compound  symmetry  system  method  remark  result  expt.
In5BN6  P31m  -  DFT-PBEsol  -  theoretical gap between filled and empty levels 0.186 eV  -
MnFePdNi5  Amm2  -  DFT-PBE  -  volume 11.9 Å³ per atom  -
TaWS2Se2  P3m1  substitutional phosphorus on the sulfur site (next to 3 Ta), on 1 of 8 sublattice sites  PBE+D3(BJ)  -  lattice constant a 3.292 Å; lattice constant c 12.37 Å; mean distance from the doped site to its 3 nearest neighbours 2.436 Å; change in volume per atom 0.026 %  -
GeO2  -  (0001) thin film, ca. 10 Å thick, outermost oxygen exchanged for sulfur  DFT-PBE  -  ionization potential 5.45 eV  -
HfNbTi2O8  P422  -  DFT-PBEsol  -  volume 10.1 Å³ per atom  -
orthorhombic GeS  Pnma  sheet, 4 layers  PBE0@PBE  -  electron affinity 3.01 eV  GeS (Pnma): electron affinity = 4.11 eV (photoemission ionisation energy minus band gap)
ordered CdS0.5Se0.5  P3m1  neutral vacancy on the sulfur sublattice (site 3 of 3), 36-atom simulation cell  HSE06@PBE  -  theoretical widest gap near the Fermi level 1.674 eV; theoretical gap between filled and empty levels 1.674 eV  -
BaZn2P2  I4/mmm  (100) surface, 7.9 Å film  optB86b-vdW  doubtful: it includes the strain energy of another functional's geometry  surface energy 0.97 J/m²  -
W2MoSi6  C222  (001) face, 13.3-Å-thick slab  DFT-PBE  -  work function 4.27 eV  -
In3As2Sb  P3m1  (11-20) surface, 4.4 Å film  PET-OMAD-S (machine-learned potential)  -  surface energy 0.41 J/m²  -
Ir2P  Fm-3m  neutral P interstitial, 24-atom cell  DFT-r2SCAN  -  density of states within about 0.4 eV of the Fermi level 0.221 states/eV per atom  -
MgScAlO4  R3m  neutral aluminum-on-scandium antisite defect, 28-atom simulation cell  DFT-PBE  -  mean outward shift of the defect site's first shell of neighbours -0.127 Å; largest shift of a host atom 0.149 Å  -
skippenite (Bi2Se2Te)  -  nanosheet, 1-layer-thick film  DFT-r2SCAN  -  theoretical smallest direct gap 1.712 eV  bulk Bi2Se2Te (alloy, R-3m): band gap = 0.25 eV (ARPES at 10-80 K)
TaW3S4Se4  P3m1  neutral W vacancy (next to 6 S), 36-atom cell, from the pure elements  PBE+D3(BJ)  -  formation energy 5.58 eV  -
NaSbSSe  R3m  (11-20) face, 4.1-Å-thick slab  PET-OMat-S (machine-learned potential)  -  surface energy 0.11 J/m²  -
Fe2As  P4/nmm  (100) face, 5.4-Å-thick slab  DFT-PBEsol  -  surface energy 1.83 J/m²  -
BaSrSnTiO6  Pmm2  -  DFT-PBE  doubtful  hole mass (harmonic mean over directions) 1.134 m_e  -
MnFe6Co  P4/mmm  substitutional palladium on the cobalt site, on 1 of 4 sublattice sites  DFT-r2SCAN  -  density of states within about 0.4 eV of the Fermi level 0.698 states/eV per atom; spin polarisation near the Fermi level -33.58 %; net spin moment of the cell 81.41 μB; largest spin moment on one atom 2.979 μB  -
InGa4AlAs6  P3m1  substitutional sulfur on the arsenic site (site 5 of 6), with 16.7% sulfur  DFT-PBEsol  -  lattice constant a 4.103 Å; lattice constant c 19.54 Å; mean distance from the doped site to its 4 nearest neighbours 2.423 Å; change in volume per atom -0.230 %  -
WN  P6_3mc  neutral oxygen interstitial, 36-atom simulation cell  DFT-r2SCAN  -  density of states within about 0.4 eV of the Fermi level 0.514 states/eV per atom  -
Al6P3As2Sb  C2  (100) face, 6.0-Å-thick slab  LAK  doubtful: it includes the strain energy of another functional's geometry  surface energy 0.98 J/m²  -
rock-salt TiN  Fm-3m  neutral N interstitial, 54-atom cell  DFT (LDA)  -  density of states within about 0.4 eV of the Fermi level 0.378 states/eV per atom  -
wurtzite CdS  -  (11-20) face, 4.2-Å-thick slab  PBE0@PBE  -  theoretical smallest direct gap 3.977 eV  bulk CdS (P63mc): band gap = 2.42 eV (bulk)
AlGaMgO4  R3m  -  DFT-PBE  -  lattice constant a 3.174 Å; lattice constant c 25.60 Å; density 4.128 g/cm³; mean distance to the nearest neighbour 1.946 Å; shortest distance between two atoms 1.832 Å  -